Crystal & Symmetry & Case & Functional & Remark & Result & expt. \\
\hline
CsCuO2 & Cmcm & +1.5% biaxial strain in the (001) plane & PBEsol & doubtful & hole conductivity effective mass (directional harmonic mean) 2.258 m_0 & - \\
hexagonal Li3Ag & P63/mmc, No. 194 & - & SevenNet-l3i5 (machine-learned potential) & - & V/N 17.0 Å³/atom & - \\
tetragonal Pb2HfSnO6 & P4/mmm, No. 123 & - & r2SCAN & - & theoretical E_gap 2.80 eV & - \\
orthorhombic Ta2NbSi6 & C222, No. 21 & +2% biaxial strain in the (001) plane & RPBE & - & mean density of states in a window of roughly ±0.2 eV centred on E_F 0.326 states/eV per atom & - \\
β-trigermanium tetranitride & P63/m, No. 176 & - & PBEsol & - & theoretical density 5.176 g/cm^3; mean nearest-neighbour distance 1.846 Å; length of lattice vector a 8.094 Å; lattice constant c 3.098 Å; average distance from the Ge site to its 4 nearest neighbors 1.850 Å & a = 8.028, c = 3.077 Å (β); Ge3N4 (phase not stated): density 5.25 g/cm³ (300 K) \\
dicesium tin hexaiodide double perovskite & - & +2% uniaxial strain along [001], other dimensions held & PET-OMAD-S (machine-learned potential) & - & strain-induced change in total energy 0.744 meV per atom; axial stress under uniaxial loading (tensile positive) 0.277 GPa & - \\
wurtzite aluminium nitride & P63mc, No. 186 & - & LDA & - & second-order elastic constant C33 370.6 GPa; second-order elastic constant C44 119.3 GPa; Poisson's ratio (Voigt–Reuss–Hill average) 0.240; empirically estimated Vickers hardness 19.35 GPa; polycrystalline longitudinal sound velocity 10.56 km s⁻¹; S-wave velocity of the polycrystalline material 6.181 km s⁻¹ & C33 395 GPa (hexagonal, single crystal, 298 K), C44 124 GPa (wurtzite), Poisson's ratio 0.25 (hexagonal, ceramic), Vickers hardness 1200 kgf/mm² (hexagonal), longitudinal speed of sound 10.45 km/s (ceramic, sintered, 4-6 um grains, 1-2% voids), transverse speed of sound 6.4 km/s (from the single-crystal elastic constants) \\
Ba2Hf7S16 & R-3 & - & SevenNet-l3i5+D3(BJ) (machine-learned potential) & - & lowest zone-center optical phonon frequency (negative if imaginary) 53.23 cm-1 & - \\
Al & Fm-3m & at 16 GPa & revTPSS & - & V/N 14.0 Å³/atom & Al (Fm-3m) at ambient pressure: volume 16.41 Å³/atom (diffraction) \\
WAl3N2 & Imm2 & - & PBEsol & - & mean density of states in a window of roughly ±0.2 eV centred on E_F 0.443 states/eV per atom & - \\
cubic Na2PtH6 & Fm-3m, No. 225 & +2% biaxial strain in the (001) plane & PBEsol & - & V/N 10.8 Å³/atom & - \\
cubic ordered PbS0.5Se0.5 & Fd-3m, No. 227 & - & PBEsol & doubtful: it includes the strain energy of another functional's geometry & formation enthalpy -0.54 eV/atom & - \\
monoclinic GeSiN2O & P21, No. 4 & -1.5% biaxial strain in the (100) plane & PBEsol+D3(BJ) & - & theoretical E_gap 3.76 eV & - \\
CsCl-type LuAu & - & +3% biaxial strain in the (001) plane & PBEsol & doubtful: the k-mesh, or the interpolation on it, may be too coarse & mean density of states in a window of roughly ±0.2 eV centred on E_F 0.503 states/eV per atom & - \\
3C-SiC & F-43m & -1.5% biaxial strain in the (111) plane & PBE & - & V/N 10.2 Å³/atom & unstrained SiC (F-43m): volume 10.35 Å³/atom (diffraction) \\
monoclinic InGaO3 & C2/m, No. 12 & at 4 GPa & mBJ & doubtful & hole conductivity effective mass (directional harmonic mean) 2.671 m_0 & - \\
tetragonal GeSi5 & I-4m2, No. 119 & - & LAK & - & V/N 20.9 Å³/atom & - \\
tetragonal CuAl3 & P4/mmm, No. 123 & - & PBE & - & formation enthalpy -0.09 eV/atom & - \\
ScCu2InO4 & P2/m & - & PBEsol & - & electron effective mass m* 0.66 m_0 & - \\
tetragonal InAlO3 & I4/mcm, No. 140 & - & LDA & - & electron effective mass m* 0.20 m_0 & - \\
hafnium nitride bromide & - & 2D sheet & PBE & without LO-TO splitting & highest optical phonon frequency at Γ 665 cm-1 & - \\
trigonal InGa2PAs2 & P3m1, No. 156 & +2% uniaxial strain along [11-20] & PBE & - & strain-induced change in total energy 2.514 meV per atom; axial stress under uniaxial loading (tensile positive) 1.672 GPa & - \\
orthorhombic tridymite (silicon(IV) oxide) & C2221, No. 20 & -0.75% biaxial strain in the (001) plane & non-SCC DFTB (tight binding) & - & V/N 13.7 Å³/atom & unstrained SiO2 (C2221): volume 15.08 Å³/atom (diffraction) \\
MoRu9 & P-6m2 & -0.5% biaxial strain in the (0001) plane & PET-OMat-S (machine-learned potential) & - & strain-induced change in total energy 1.307 meV per atom; average in-plane stress (tensile positive) -3.054 GPa & - \\
monoclinic YCr3Fe4O12 & C2/m, No. 12 & - & PBE+U & - & net magnetization 0.15 μB/atom & - \\
MoWO6 & Amm2 & - & r2SCAN & - & theoretical E_gap 1.66 eV & - \\
trigonal cobaltous iodide & P-3m1, No. 164 & at 0.5 GPa & LDA & - & mean density of states in a window of roughly ±0.2 eV centred on E_F 0.770 states/eV per atom; average band velocity magnitude at E_F 2.905 10⁵ m/s; spin polarization ratio near the Fermi energy 69.00 %; maximum atom-resolved spin moment 0.792 μ_B & - \\
orthorhombic MnFePtCo5 & Pmmm, No. 47 & -1.2% uniaxial strain along [001] & LDA & - & theoretical E_gap 0.00 eV & - \\
monoclinic ordered In2S1.5Te1.5 & C2/m, No. 12 & - & r2SCAN+D3(BJ) & - & theoretical E_gap 0.00 eV & - \\
tetragonal ordered KCl0.5I0.5 & P4/mmm, No. 123 & on the lattice of Tl2ClI & HSE06@PBE & - & theoretical E_gap 5.21 eV & - \\
HfZrMoN3 & P3m1 & - & PBE & - & mean density of states in a window of roughly ±0.4 eV centred on E_F 0.317 states/eV per atom & - \\
tetragonal Ca2BiNbO6 & I4/m, No. 87 & on the lattice of Ca2BiVO6 & PBE & - & mean nearest-neighbour distance 2.082 Å; average distance from the Nb site to its 6 nearest neighbors 1.965 Å & - \\